Simulation summary

At the HSE06 level, CaN6 (Fddd, no. 70) (-3.6% biaxial strain in the (100) plane, other dimensions held) shows a calculated band gap of 4.69 eV. At the SCAN level, metallic silver (Ag) (Pm-3n, no. 223) shows a calculated band gap of 0.00 eV. Experimentally, Ag (Fm-3m) has a band gap of 0 eV (a metal, no gap).